DFT results

formula, space group, system, functional, remark, result, experiment
ordered Na0.5Li0.5TaO3, "Cmmm, orthorhombic", -, DFT (PBE), -, density 6.787 g/cm³; mean distance to the nearest neighbour 2.086 Å; lattice constant a 7.734 Å; lattice constant b 7.774 Å; lattice constant c 3.970 Å; mean distance from the Ta site to its 6 nearest neighbours 1.991 Å, -
Ag2CuAl, P4/mmm, at 8 GPa, rSCAN, -, density of states within about 0.2 eV of the Fermi level 0.262 states/eV per atom; mean Fermi velocity 11.73 10⁵ m/s, -
MgSnSiO5, Amm2, "+2.4% uniaxial strain along [001], other dimensions held", r2SCAN meta-GGA, -, mean distance to the nearest neighbour 1.880 Å; shortest distance from Si to its first shell of neighbours 1.696 Å; longest distance from Si to its first shell of neighbours 1.947 Å, -
CrSbO4, "Cmcm, orthorhombic", -, SCAN, not the ground state, magnetic moment 0.50 μB per atom, -
ordered Ge0.25Si0.75O2, "P-4, tetragonal", -, rigid-ion Morse (force field), doubtful, volume 17.9 Å³ per atom, -
TaNb2AsO10, "Pm, monoclinic", -, PET-OMat-S (machine-learned potential), -, bulk modulus 23 GPa, -
GeSb2S4, "R-3m, rhombohedral", -, DFT-LDA, doubtful: it includes the strain energy of another functional's geometry, energy relative to the R3m structure 147.6 meV/atom, -
Mg6S3Se2Te, "P4/mmm, tetragonal", -, DFT (PBEsol), -, computed band gap 1.49 eV, -
HfZr2SnO8, "I-42m, tetragonal", -, DFT (PBEsol), -, hole mass (harmonic mean over directions) 1.492 m_e, -
Co2PdSi6, "P-3m1, trigonal", -, MACE-MPA-0 (machine-learned potential), -, volume 14.0 Å³ per atom, -
NaSrCoF6, "P1, triclinic", -, PBE+U, -, largest spin moment on one atom 3.280 μB, -
In4Ga2Se5S, -, "sheet, -0.75% biaxial strain in its plane", DFT (PBEsol), doubtful, ionization energy 6.03 eV, -
hexagonal CrSi2, -, [0001] axis strained uniaxially by -1.2%, DFT (PBEsol), -, mean transverse strain 0.271 %, -
PbGeSiO6, "P2, monoclinic", -, r2SCAN meta-GGA, -, volume 17.5 Å³ per atom, -
Zr2FePt3, "R-3m, rhombohedral", -, MACE-MPA-0 (machine-learned potential), -, volume 17.1 Å³ per atom, -
C, "Fd-3m, cubic", "(111) biaxial strain, ε = +0.75%", DFT (PBE), -, lowest optical phonon at the zone centre (negative if imaginary) 1266 cm⁻¹; mean electronic relative permittivity 5.882; long-wavelength refractive index (mean over directions) 2.425; birefringence (extraordinary less ordinary index) -0.019, "unstrained C (diamond, Fd-3m): electronic permittivity = 5.7 (square of refractive index), refractive index = 2.417 (visible light); unstrained C (graphite, P63/mmc): size of the birefringence = 0.5 (single crystal)"
CuGaSe2, "I4_1/amd, tetragonal", -, DFT-LDA, -, density 6.985 g/cm³; mean distance to the nearest neighbour 2.572 Å; lattice constant a 5.162 Å; lattice constant c 10.39 Å; shortest distance from Cu to another atom 2.569 Å, "CuGaSe2 (chalcopyrite, I-42d): density = 5.56 g/cm³"
zinc blende InP, -, "(001) biaxial strain, ε = +0.5%", DFT (PBE), -, density 4.556 g/cm³; mean distance to the nearest neighbour 2.584 Å; shortest distance from In to its first shell of neighbours 2.584 Å; longest distance from In to its first shell of neighbours 2.584 Å; strain normal to the (001) plane -0.527 %, "unstrained InP (cubic -43m, F-43m): density = 4787 kg/m³"
HfS2, -, "isolated sheet, +4% uniaxial strain along the shortest lattice vector", DFT-LDA, -, ionization energy 6.62 eV, -
YInN2, "R-3m, rhombohedral", -, PET-OMAD-S (machine-learned potential), -, volume 13.4 Å³ per atom, -
Sn2SSe, P4/mmm, -, r2SCAN meta-GGA, -, volume 25.9 Å³ per atom, -
GeSb2SeTe3, R3m, +1.6% biaxial strain in the (0001) plane, rev-vdW-DF2, -, lattice constant a 4.298 Å; lattice constant c 38.40 Å; density 6.309 g/cm³; mean distance to the nearest neighbour 2.966 Å; shortest distance from Se to its first shell of neighbours 2.877 Å; longest distance from Se to its first shell of neighbours 2.877 Å, -
HfSnO4, "Pmma, orthorhombic", "(100) biaxial strain, ε = -1.5%", r2SCAN meta-GGA, -, longest distance from Sn to its first shell of neighbours 2.075 Å; strain normal to the (100) plane 1.073 %, -
Au2WS4, "P222, orthorhombic", -, rev-vdW-DF2, -, energy relative to the P-42m order 84.64 meV/atom, -
NaAg4Cl5, "C2/m, monoclinic", -, GFN1-xTB (tight binding), -, lowest optical phonon at the zone centre (negative if imaginary) 31.35 cm⁻¹, -
Co, Fm-3m, -, r2SCAN meta-GGA, -, elastic Debye temperature 523.2 K, Debye temperature = 410 K (cubic)
zinc blende ZnO, -, -, SevenNet-l3i5 (machine-learned potential), -, bulk modulus 136 GPa, "ZnO (zincite, P63mc): bulk modulus = 143.5 GPa (single crystal, 298 K, adiabatic)"
ordered Ta0.25Nb0.75Sb, "Fdd2, orthorhombic", -, DFT (PBE), -, formation energy -0.11 eV per atom, -
MoReSe4, -, isolated sheet, r2SCAN meta-GGA, doubtful: it includes the strain energy of another functional's geometry, formation energy -0.43 eV per atom, -
rutile TiO2, -, -, CHGNet 0.3.0 (machine-learned potential), -, volume 10.7 Å³ per atom, volume = 10.38 Å³/atom (diffraction)
Hf3ZrO8, P-4m2, -, DFT (PBE), -, formation energy -3.49 eV per atom, -
ordered Zn0.5Cd0.5Bi2O6, "Pm, monoclinic", "(100) in-plane biaxial strain of +1.6%, no out-of-plane cell relaxation", PET-OMat-S+D3(BJ) (machine-learned potential), -, "energy relative to the unstrained cell 4.384 meV/atom; mean in-plane stress, positive in tension 2.996 GPa", -